Simulation summary

DFT-LDA run on KSbS2 (space group P-3m1) (remark: without LO-TO splitting) finished: top optical phonon = 258 cm⁻¹
r2SCAN meta-GGA run on LiAg3ZrSe4 (space group P-43m) (remark: without LO-TO splitting) finished: top optical phonon = 257 cm⁻¹
DFT (PBEsol) run on zincblende magnesium telluride, under uniaxial strain of -2% in the [110] direction (remark: without LO-TO splitting) finished: top optical phonon = 243 cm⁻¹ [lab value: unstrained MgTe (phase not stated): zone-centre TO phonon = 235 cm⁻¹ (300 K, Raman spectroscopy)]
DFT (PBEsol) run on tetragonal yttrium(III) phosphate (remark: without LO-TO splitting) finished: top optical phonon = 1037 cm⁻¹ [lab value: highest zone-centre phonon = 1058 cm⁻¹ (Raman)]
DFT (PBEsol) run on BaYTe2 (space group R-3m) (remark: without LO-TO splitting) finished: top optical phonon = 161 cm⁻¹
r2SCAN meta-GGA run on RaSrSTe (space group R3m) (remark: without LO-TO splitting) finished: top optical phonon = 178 cm⁻¹
DFT (PBEsol) run on Rh3CuAl4 (space group P4/mmm) (remark: without LO-TO splitting) finished: top optical phonon = 400 cm⁻¹
rVV10 run on C2BiO3 (space group C2/m), -2.4% (100) biaxial strain, out-of-plane dimension fixed (remark: without LO-TO splitting) finished: top optical phonon = 1765 cm⁻¹
r2SCAN meta-GGA run on Li2In2Se3Te (space group C2) (remark: without LO-TO splitting) finished: top optical phonon = 336 cm⁻¹
DFT (PBEsol) run on Ga9NAs8 (space group P31m), +2.4% (10-10) biaxial strain, out-of-plane dimension fixed (remark: doubtful: differences from other cells or methods may come from unequal k-meshes, smearings or other settings; without LO-TO splitting) finished: top optical phonon = 434 cm⁻¹
SOGGA run on CdZrZn2 (space group P4/mmm) (remark: without LO-TO splitting) finished: top optical phonon = 198 cm⁻¹
DFT (PBEsol) run on VNi2Si3 (space group P-4m2) (remark: without LO-TO splitting) finished: top optical phonon = 379 cm⁻¹
rVV10 run on Pb3O4 (trilead tetraoxide) (space group P21/c), lattice fixed to that of Sn3O4 (remark: without LO-TO splitting) finished: top optical phonon = 581 cm⁻¹ [lab value: unstrained Pb3O4 (minium, P42/mbc): highest zone-centre phonon = 548 cm⁻¹ (powder, 295 K, micro-Raman)]
r2SCAN meta-GGA run on BaF2 (barium difluoride) (space group P-62m) (remark: without LO-TO splitting) finished: top optical phonon = 348 cm⁻¹ [lab value: BaF2 (fluorite, Fm-3m): highest zone-centre phonon = 240.9 cm⁻¹ (single crystal, 300 K, Raman spectroscopy)]
vdW-DF3-opt2 run on CaMg5P4 (space group P-3m1) (remark: without LO-TO splitting) finished: top optical phonon = 343 cm⁻¹
r2SCAN meta-GGA run on SrTiF6 (strontium fluorotitanate) (space group R-3m), (0001) plane strained biaxially by -2.25% (remark: without LO-TO splitting) finished: top optical phonon = 649 cm⁻¹
HSE06 hybrid DFT run on Ag2Te2Se (space group C2/m) (remark: without LO-TO splitting) finished: top optical phonon = 201 cm⁻¹
r2SCAN meta-GGA run on HfCo2Au (space group P4/mmm) (remark: without LO-TO splitting) finished: top optical phonon = 250 cm⁻¹
PET-OMat-S (machine-learned potential) run on CoSb2-type iridium dinitride (remark: without LO-TO splitting) finished: top optical phonon = 839 cm⁻¹
HSE06+D3 run on SiCl3 (space group R-3), P = 4 GPa (remark: without LO-TO splitting) finished: top optical phonon = 650 cm⁻¹
HSE12 run on Ta3NbCo4Ge4 (space group P-43m), under uniaxial strain of +1% in the [110] direction (remark: without LO-TO splitting) finished: top optical phonon = 327 cm⁻¹
r2SCAN meta-GGA run on LiRh (space group P-6m2) (remark: without LO-TO splitting) finished: top optical phonon = 423 cm⁻¹
r2SCAN meta-GGA run on Ga4SbAsBi2 (space group I-4) (remark: without LO-TO splitting) finished: top optical phonon = 235 cm⁻¹
r2SCAN meta-GGA run on Sr3Ti2SnO9 (space group P-3m1) (remark: without LO-TO splitting) finished: top optical phonon = 835 cm⁻¹